With PET-MAD-S 1.6 (machine-learned potential), we obtain for CsRb$_2$LiF$_4$ (Imm2, #44) a softest optical mode frequency at q = 0 (negative if unstable) of 35.02 cm^-1.

With MS-B86bl, we obtain for In2Te3 (I41md) an atomic volume of 44 Å^3/atom. Experiment gives In2Te3 (F-43m) a volume of 35.18 Å³/atom (diffraction).

With r²SCAN+SOC, we obtain for HfKTe<sub>2</sub> (R3m) a theoretical energy gap of 0.0 eV.

With r2SCAN, we obtain for Rb2GaF5 (P4/mmm) a softest optical mode frequency at q = 0 (negative if unstable) of 66.34 cm^-1, an orientationally averaged electronic relative permittivity ε<sub>r</sub>,∞ of 1.928, a long-wavelength refractive index n<sub>∞</sub> averaged over polarisation directions of 1.388 and an optical birefringence (extraordinary minus ordinary) of 0.028.

Calculations on Ga<sub>3</sub>Co<sub>2</sub>Fe (P4/mmm) with r2SCAN (remark: doubtful: it relaxed to a cell whose proportions differ from the given one's by over 8%) yield a formation energy per atom of -0.1 eV/atom.

Calculations on PdZrGe<sub>2</sub> (P4/nmm) with PBEsol yield a bulk modulus K of 132 GPa.

Calculations on AlAs (+0.5% biaxial strain in the (111) plane) with MACE-MPA-0 (machine-learned potential) yield a strain energy of 0.600 meV atom⁻¹ and an average in-plane stress (tensile positive) of 0.819 GPa.

Calculations on GeSi9C2 (Pmm2) (+2.4% uniaxial strain along [100], other dimensions held) with PBEsol yield an electronic density of states near the Fermi level (within about 0.4 eV) of 0.068 states/eV per atom, a strain energy of 5.498 meV atom⁻¹ and an axial stress under uniaxial loading (tensile positive) of 4.508 GPa.

Calculations on SnGaZn (Fmmm) with PET-OMat-S (machine-learned potential) (remark: doubtful: it relaxed to a cell whose proportions differ from the given one's by over 8%) yield an atomic volume of 21 Å^3/atom.

Calculations on PtIr (P4/nmm) with RPA@PBEsol (remark: doubtful: it includes the strain energy of another functional's geometry) yield a formation energy per atom of 0.0 eV/atom.

With r2SCAN, we obtain for PtTa (Pmma) (+2% uniaxial strain along [001], other dimensions held) a softest optical mode frequency at q = 0 (negative if unstable) of 51.40 cm^-1.

Calculations on wurtzite GaAs with r2SCAN yield a theoretical energy gap of 0.9 eV. Measurements on GaAs (phase not stated) find a band gap of 1.4 eV (direct, absorption edge).